Calculated properties

ZrAu4 in I4/m, +2% biaxial strain in the (001) plane by rev-vdW-DF2 → V/N 18.2 Å3/atom
AuLa2LiO2Te2 in P-4m2, using the LiLa2AuO2Se2 cell parameters by DFT (r2SCAN) → me* 0.38 m_0
hexagonal SrNiO3 in P63/mmc, +3% uniaxial strain along [1-100], other dimensions held by hybrid DFT (HSE06) (remark: doubtful) → me* 1.35 m_0
ordered Na0.5Li0.5VSe1.5S0.5 in C2/m, +3% biaxial strain in (001), no Poisson relaxation by hybrid DFT (HSE06) → mean nearest-neighbor separation 2.534 Å, distance from vanadium to the closest atom in its first coordination shell 2.374 Å, longest V–neighbour distance in the first coordination sphere 2.522 Å
HfTi2B4 in Immm by hybrid DFT (HSE06) (remark: without LO-TO splitting) → maximum zone-center phonon frequency (no LO-TO splitting) 808 cm^-1
HgI2 in R-3m by evGW@r2SCAN → calculated direct band gap 2.356 eV [lab value: HgI2 (P42/nmc): band gap = 2.13 eV (300 K)]
Sb3Ga3N5As in P3m1 by PBEsol+D3(BJ) → calculated E_gap 0.00 eV
ordered Mg0.2Zn0.8O in Immm, +2% biaxial strain in (001), no Poisson relaxation by DFT-PBEsol → me* 0.19 m_0
YRh2AlGe in P4/nmm by DFT (r2SCAN) → V/N 17.5 Å3/atom
ordered Zr0.5Ti0.5Si0.75Ge0.25Te in Fmm2 by OFR2 (remark: doubtful) → density of electronic states g(E) within roughly 0.4 eV on either side of the Fermi level 0.238 states/eV per atom
Bi2OS2 in P4/nmm, at 4 GPa by rev-vdW-DF2 → calculated direct band gap 0.829 eV [lab value: Bi2OS2 (P4/nmm): optical gap = 0.99 eV (from a Tauc plot that assumes a direct transition, at an unstated temperature, by diffuse reflectance, on a powder)]
rock-salt CdS in Fm-3m by hybrid DFT (HSE06) → calculated E_gap 1.23 eV [lab value: CdS (P63mc): band gap = 2.42 eV (bulk)]
Cr2Y2C3 in C2/m, +2% biaxial strain in (001), no Poisson relaxation by DFT (r2SCAN) → density of electronic states g(E) within roughly 0.2 eV on either side of the Fermi level 0.652 states/eV per atom, energy relative to the unstrained structure 12.05 meV atom⁻¹, direction-averaged in-plane stress σip (positive for tension) 6.830 GPa
Ti2Ni5 in R-3m by DFT-PBEsol → V/N 11.9 Å3/atom
WFeSr2O6 in Fm-3m, spin-restricted by LDA+U → energy relative to the ferromagnetically initialized state 667.9 meV per Fe atom
CaInSn in P63/mmc by DFT (r2SCAN) (remark: without LO-TO splitting) → maximum zone-center phonon frequency (no LO-TO splitting) 228 cm^-1
ordered Sr0.75Ca0.25O in Pm-3m by PBEsol+U → Voigt–Reuss–Hill shear modulus 63.23 GPa, VRH Young's modulus 156.2 GPa, elastic stiffness coefficient c11 193.1 GPa, elastic stiffness coefficient c12 50.99 GPa, elastic stiffness coefficient c44 58.51 GPa
AuP3O8 in C2/m by DFT (LDA) → formation energy -1.91 eV atom⁻¹
C6H11NO5 in P1, at 4 GPa by rVV10 → V/N 7.1 Å3/atom [lab value: C6H11NO5 (P1) at ambient pressure: volume = 8.15 Å³/atom (150 K, diffraction)]
Ta2Se3 in P21/m, +1.5% biaxial strain in the (001) plane by DFT-PBEsol → V/N 19.7 Å3/atom
Sn6AuAg2Ni3Pd3 in R3 by TM → density of electronic states g(E) within roughly 0.4 eV on either side of the Fermi level 0.359 states/eV per atom
Ni2NpGe2 in P4/mmm, uniaxial strain ε = +0.5% along [001] by hybrid DFT (HSE06) → net magnetic moment μ 0.00 μB/atom
InGaBi2 in C2/m, +1.6% biaxial strain in the (001) plane by PET-MAD-S 1.6 (machine-learned potential) → V/N 28.7 Å3/atom
Al3Co4Ti2 in P-3m1 by hybrid DFT (HSE06) → formation energy -0.60 eV atom⁻¹